First-principles data

silver palladium oxide (Ag2PdO2) (#71); r2SCAN+rVV10; V/N 13.4 Å³/atom [observed: volume = 13.56 Å³/atom (diffraction)]
zirconium manganese germanide (Zr3Mn4Ge4) (#71); r²SCAN; net magnetization 0.00 μB/atom
NdNi2Bi2 (P4/nmm), (102) surface, no spin; r²SCAN (remark: perhaps lowered by a distortion); surface energy γ 0.69 J/m2
magnesium platinum silicide (MgPt2Si2) (#11), (10-1)-oriented surface; r²SCAN; E_vac − EF 4.23 eV
niobium ruthenium silicide (NbRuSi) (#46); r²SCAN; shear elastic modulus 97 GPa; Young's modulus 256 GPa
MnPd6Zn5 (Cmmm); r²SCAN; site magnetic moment (max.) 4.13 μB; saturation magnetic polarisation Js 0.00 T; unsigned degree of spin polarisation at EF 0.00 %; magnetic energy difference ΔE = E_other − EFM (lowest-energy other order) -35 meV per magnetic atom
ordered In0.5Al0.5N (#26); r²SCAN; V/N 12.8 Å³/atom
Ca2Si2AsP3 (Cmm2); r²SCAN; net magnetization 0.00 μB/atom
yttrium titanium tin oxide (Y2TiSnO7) (#74); r2SCAN+rVV10; enthalpy of formation -3.31 eV/atom
cesium mercury tin selenide (Cs2HgSnSe4) (#121); r²SCAN; enthalpy of formation -0.89 eV/atom
jervisite (NaScSi2O6), (110)-oriented surface; r²SCAN; ionization potential (IP) 7.21 eV
orthorhombic silicon diselenide, (210)-oriented surface; r2SCAN+rVV10; surface energy γ 0.13 J/m2
rock-salt lanthanum antimonide; PBEsol; density 6.44 g/cc; energy relative to the most stable decomposition products -179 meV per atom; electronic density of states at the Fermi level N(EF) 0.13 per eV per atom
Ag2HgGeTeSe3 (Cm), (001) surface; r²SCAN; surface energy γ 0.23 J/m2
wulfenite (lead molybdate) (#88); AFQMC on cohesion (with the RPA's size correction); AFQMC cohesive energy 5.35 eV/atom; ratio of the correlation contribution to the total cohesive energy 58.2 %
BaSr2Y2Cu2PtO10 (Cm); r2SCAN+U; B0 116 GPa